Within r2SCAN+rVV10, AgMnSc2C [No. 123] (+1.5% [001] uniaxial strain, lateral dimensions fixed) is found to have a magnetic moment per atom of 0.00 μB/atom.
ZrYF6 [No. 225] was studied in r2SCAN meta-GGA (remark: without LO-TO splitting), where its highest optical phonon frequency at Γ equals 530 1/cm.
Within EAM (force field), Pt2Fe [No. 71] (remark: doubtful: it relaxed to a cell whose proportions differ from the given one's by over 8%) is found to have a lowest zone-center optical phonon frequency (negative if imaginary) of 88.20 1/cm.
Within DFT (PBEsol), ZnBeSe2 [No. 115] (-1% uniaxial deformation along [001]) is found to have a calculated bandgap of 2.40 eV.
Within SevenNet-0 (machine-learned potential), Mo3WTa [No. 107] is found to have a formation energy of -0.12 eV atom⁻¹.
Within DFT (PBEsol), Cs2PoBr5Cl [No. 107] is found to have an electron effective mass m* of 0.44 m_e.
Within AM05, CdLiNaO2 [No. 156] (biaxial ε_∥ = -1.5%, (11-20) plane) is found to have an atomic volume of 12.5 Å^3/atom.
Cd4BeSe5 [No. 82] was studied in PET-OMat-S+D3(BJ) (machine-learned potential), where its formation energy equals -0.58 eV atom⁻¹.
BaTaNbO6 [Cm] was studied in DD-RSH-CAM, where its calculated bandgap equals 6.79 eV.
Within rev-vdW-DF2, La2CuZn [R3m] (remark: doubtful: it includes the strain energy of another functional's geometry) is found to have a formation energy of -0.18 eV atom⁻¹.
Within DFT (PBEsol), NbTiGeC [No. 164] is found to have a formation energy of -0.76 eV atom⁻¹.
Within HSE06+D3(BJ), Sn3GeS2Se6 [No. 156] is found to have a calculated smallest valence-to-conduction band gap at the same k-point of 1.101 eV.
Within r2SCAN meta-GGA, Zn2GeO4 [No. 36] is found to have a low-frequency dielectric constant of 24.1. In the lab, Zn2GeO4 (R-3) shows a static permittivity of 7.02 (polycrystal, infrared dispersion analysis).
Within PET-MAD-S 1.6 (machine-learned potential), Li4AuCl3 [Pm-3m] is found to have a compression modulus of 32 GPa.
4H-SnS2 (biaxial ε_∥ = -1%, (0001) plane) was studied in rev-vdW-DF2, where its lowest zone-center optical phonon frequency (negative if imaginary) equals 28.04 1/cm, its isotropic average of the lattice thermal conductivity tensor at 300 K equals 9.908 W/mK, its κ_L perpendicular to c at 300 K equals 14.02 W/mK, its c-axis lattice thermal conductivity at 300 K equals 1.684 W/mK and its lattice thermal conductivity (κ_xx + κ_yy + κ_zz)/3 at 300 K with one isotope per element equals 10.15 W/mK. In experiments on SnS2 (P-3m1), the thermal conductivity is 3.45 W/(m K) (nanostructure, 16 nm, in the basal plane, 295 K, microfabricated thermoelectric measurement platform).
Within PET-OMat-S (machine-learned potential), CaZn3Ge [P4mm] is found to have a compression modulus of 58 GPa.